H3LiMg (R-3) was studied in rMGGAC, where its calculated smallest direct gap equals 4.647 eV.
the (010) CsHO7S2 surface (P-1) (7.6 Å thick) was studied in HISS+SOC, where its calculated smallest direct gap equals 8.111 eV.
An isolated sheet of BO3Sb (P-1) (thickness of 2 layers) was studied in HSE03, where its calculated smallest direct gap equals 4.664 eV.
the (11-20) BeTe2Zn surface (P3m1) (8.2 Å thick) was studied in HSE12s, where its calculated smallest direct gap equals 3.220 eV.
Within HSE, STe4Zn5 (Imm2) is found to have a calculated smallest direct gap of 1.894 eV.
Within DFT-LDA, SSe3Sn2 (R-3m) is found to have a calculated smallest direct gap of 0.521 eV.
An isolated sheet of Br4InOTa (C2) (thickness of 2 layers) was studied in HSEsol+SOC, where its calculated smallest direct gap equals 1.881 eV and its hole mass (harmonic mean over directions) equals 0.427 m_e.
NaHgF3 (R3c) was studied in r²SCAN (remark: doubtful: two programs disagree under PBEsol), where its calculated smallest direct gap equals 2.138 eV.
Bi2Si2O7 (C2/m) was studied in r²SCAN, where its calculated smallest direct gap equals 2.800 eV.
the (110) beta-MoO4Zn surface (3.6 Å thick) was studied in HISS, where its calculated smallest direct gap equals 5.716 eV. Experiment gives bulk MoO4Zn (wolframite, P2/c) a band gap of 3.22 eV.
Within HSE, the (11-20) ClO3Tl surface (R3m) (8.9 Å thick) is found to have a calculated smallest direct gap of 5.371 eV.
An isolated sheet of Ac2Br2Si (P-3m1) (thickness of 2 layers) was studied in rev-vdW-DF2, where its calculated smallest direct gap equals 0.433 eV.
MgO3Zn2 (P-3m1) was studied in HISS, where its calculated smallest direct gap equals 4.830 eV. Measurements on MgO3Zn2 (alloy, P63mc) find a band gap of 3.99 eV (film, optical transmission).
Within r²SCAN, the (10-10) surface of AgAlO2 (P63/mmc) (7.5 Å film) is found to have a calculated smallest direct gap of 2.557 eV.
Within r²SCAN+D3(BJ), BaCa3Ge2 (Pmc21) is found to have a calculated smallest direct gap of 0.505 eV.
the (010) Li2O3Ta surface (C2/m) (13.2 Å thick) was studied in TASK, where its calculated smallest direct gap equals 1.463 eV.
Within HSEsol, the (010) Cl5Cs2Tl3 surface (C2/m) (6.8 Å thick) is found to have a calculated smallest direct gap of 3.762 eV.
Cd3MgTe5Zn (R3m) was studied in GGA-PBEsol, where its calculated smallest direct gap equals 0.841 eV.
Within PBEsol+D3(BJ), the (100) Al2BaS4 surface (I422) (11.5 Å thick) is found to have a calculated smallest direct gap of 3.318 eV. Measurements on bulk Al2BaS4 (cubic, Pa-3) find a band gap of 4.1 eV.
Within HSE, the (11-20) GaInTe surface (P3m1) (4.2 Å thick) is found to have a calculated smallest direct gap of 1.107 eV.
the (11-20) trigonal F6Li2Zr surface (5.0 Å thick) was studied in GGA-PBEsol, where its calculated smallest direct gap equals 6.452 eV.
Within HISS+SOC, AlInO3 (Pnma) is found to have a calculated smallest direct gap of 5.251 eV.
Within HSE, the (110) Sn2SrTe3 surface (Pmc21) (12.1 Å thick) is found to have a calculated smallest direct gap of 1.495 eV.
A (10-11) film of SiO2 (about 14 Å thick, with S for the outermost O) was studied in WC, where its calculated smallest direct gap equals 1.147 eV.